{"formula": "Ti3Ta3Al2C4", "sg": "P3m1", "xc": "vdW-DF-C09", "remark": "doubtful: it includes the strain energy of another functional's geometry", "energy of formation [eV/atom]": -0.81}
{"formula": "ordered Cd0.5Zn0.5Sb2", "sg": "F222", "case": "(110) slab, 4.6 Å film", "xc": "DFT (PBE)", "calculated smallest direct gap [eV]": 0.254}
{"formula": "IrO4Ti", "sg": "Cmmm", "case": "(010) slab, 9.8 Å film", "xc": "MACE-MPA-0 (machine-learned potential)", "surface energy [J/m2]": 0.60}
{"formula": "hexagonal GaS", "case": "isolated sheet, 4 layers", "xc": "PBE+D3(BJ)", "mean distance to the nearest neighbour [Å]": 2.342, "height between the outermost atoms [Å]": 27.74, "mean spacing of the layers [Å]": 7.702}
{"formula": "GeSi11", "sg": "P-4m2", "case": "neutral germanium vacancy, 48-atom cell", "xc": "DFT (PBE)", "remark": "doubtful", "net spin moment of the cell [μB]": 0.327, "largest spin moment on one atom [μB]": 0.020}
{"formula": "α-Ta2C", "sg": "P-3m1", "case": "F substituting for C, 1 in 9", "xc": "DFT (PBE)", "density of states within about 0.4 eV of the Fermi level [states/eV per atom]": 0.381}
{"formula": "AsClLuTl", "sg": "R3m", "case": "isolated sheet, 4 layers", "xc": "DFT-LDA", "remark": "doubtful", "ionization energy [eV]": 5.24}
{"formula": "C2ScTa", "sg": "R-3m", "case": "(11-20) slab, 6.3 Å film", "xc": "DFT-LDA", "remark": "doubtful: it includes the strain energy of another functional's geometry", "surface energy [J/m2]": 3.44}
{"formula": "TaW6", "sg": "Fmmm", "case": "(010) surface, 9.0 Å film", "xc": "SevenNet-0 (machine-learned potential)", "surface energy [J/m2]": 3.11}
{"formula": "PbCdSSe", "sg": "R3m", "case": "(11-20) surface, 8.0 Å film", "xc": "HSE06@PBE", "calculated band gap [eV]": 2.22}
{"formula": "Al3Ga3PSb5", "sg": "Cm", "xc": "DFT (PBEsol)", "density [g/cm³]": 4.704, "mean distance to the nearest neighbour [Å]": 2.558, "lattice constant a [Å]": 14.11, "lattice constant b [Å]": 4.265, "lattice constant c [Å]": 12.05, "β of the conventional cell [°]": 115.2}
{"formula": "O5TaV", "sg": "Pmn2_1", "xc": "PET-OMAD-S (machine-learned potential)", "volume [Å³/atom]": 12.9, "measured": "O5TaV (Pnma): volume = 16.19 Å³/atom (diffraction)"}